Q: What does r2SCAN shifted to the HSE06 gap give for K2PuO4(O2) (C2/m)?
A: The computed blueshift of the absorption onset from the bandgap is 0.35 eV, the optical absorption edge at 10 μm⁻¹ (direct transitions only) is 4.34 eV, the α_dir(589 nm) is 0.00 per μm and the ideal solar cell efficiency for a 0.5 μm thick absorber with direct absorption only is 4.6 %.

Q: What does r²SCAN give for Li2SnF6 (P42/mnm)?
A: The compression modulus is 55 GPa.

Q: What does r2SCAN+rVV10 give for HfTe2 (P63mc)?
A: The interband ε2 at 3 eV is 4.4 and the interband ε2 at 5 eV is 8.3.

Q: What does HSE give for MgZnNi4O8 (C2/m)?
A: The largest sphere-integrated Ni moment magnitude is 1.72 μB.

Q: What does r2SCAN+rVV10 shifted to the HSE06 gap give for AlHI (P-1)?
A: The n at 589 nm along the indicatrix axis 38° from the crystallographic c axis is 2.12, the RI at 589 nm (vibration direction 41° from a) is 2.33 and the refractive index n at 20° from [010] (λ = 589 nm) is 2.46.

Q: What does HSE give for α-Sr2CrO4?
A: The largest sphere-integrated Cr moment magnitude is 1.68 μB.

Q: What does r²SCAN give for FeZn7 (Fm-3m)?
A: The volume is 14 Å3/atom.

Task: estimate the r²SCAN result for PdCu2Au (I4/mmm).
Answer: L* 82, redness (a*) 1, CIELAB b* (+ yellow, − blue) 5 and CIE 1976 a,b chroma 5

Task: estimate the r²SCAN result for La2Ru2Al3 (C2/m).
Answer: reflectance at a wavelength of 450 nm 52 %, reflectance at a wavelength of 550 nm 53 %, reflectance at a wavelength of 633 nm 57 % and reflectance at a wavelength of 650 nm 57 %

Q: What does r2SCAN + spin-orbit coupling give for KBaNbS4 (Pnma)?
A: The electronic band gap at the r2SCAN+SOC level is 2.39 eV.

Task: estimate the r2SCAN+rVV10 result for GaAl2SnSe6 (C2/c).
Answer: distance to the convex hull 105 meV atom⁻¹, E_coh 3.70 eV/atom, ρ 4.36 g/cm3 and ΔHf (incl. SOC) -0.682 eV/atom

Q: What does r2SCAN+rVV10 shifted to the HSE06 gap give for NaCd2InTe4 (I-42m)?
A: The RI at 589 nm (polarization ⊥ c) is 2.96 and the refractive index for 589 nm light polarised parallel to the c-axis is 2.95.

Q: What does r²SCAN give for ZrCrB2 (Amm2)?
A: The volume is 11 Å3/atom.

Task: estimate the r²SCAN result for NbO2 (I41/amd).
Answer: volume 12 Å3/atom
When NbO2 (I41/a) is measured, the volume is 11.72 Å³/atom (diffraction).

Q: What does r²SCAN give for Ag2TaNbO6 (P21212)?
A: The electron DOS effective mass is 1.7 m₀, the 300 K effective density of conduction-band states NC is 5.4e+19 per cm³, the energy separation to the next conduction band is 0.00 eV, the mh* is 6.9 m₀, the effective hole mass for density of states calculations is 9.3 m₀ and the effective density of states in the valence band at 300 K is 7.1e+20 per cm³.

Task: estimate the r²SCAN result for ScSnO2 (R-3m).
Answer: real relative permittivity (n² − k²) at 633 nm -5.3 and Im(ε) at 633 nm 0.88